monoclinic ordered Ga0.5Al1.5O3 (space group Pm), (001) plane strained biaxially by +1.6%; HSE06@PBE; theoretical smallest direct gap: 4.850 eV [expt.: Ga0.5Al1.5O3 (alloy, R-3c): band gap = 7.88 eV (film, XPS energy-loss onset)]
spinel silicon nitride; revPBE; theoretical smallest direct gap: 3.316 eV [expt.: band gap = 5.05 eV (γ, spinel)]
tetragonal Sr3HfTi2O9 (space group P4/mmm); HSE06; theoretical smallest direct gap: 3.537 eV
orthorhombic KLaTi2O6 (space group Amm2); HSEsol; theoretical smallest direct gap: 3.867 eV
PbO, sheet; PBEsol+SOC; theoretical smallest direct gap: 2.827 eV
orthorhombic cesium oxide (space group Pnma); HSE06; theoretical smallest direct gap: 2.796 eV [expt.: Cs2O (R-3m): smallest direct gap = 2.2 eV (powder, 4.2 K, optical absorption)]
chalcopyrite magnesium silicon phosphide (space group I-42d), uniaxial ε_[001] = +1.6%, ε⊥ = 0; PBE; theoretical smallest direct gap: 1.474 eV [expt.: unstrained MgSiP2 (chalcopyrite, I-42d): band gap = 2.34 eV (UV-vis-NIR transmittance)]
trigonal SnPtS2Se2 (space group P3m1), +1.12% [11-20]/[0001] shear strain; PBE0@PBE (remark: doubtful); theoretical smallest direct gap: 2.209 eV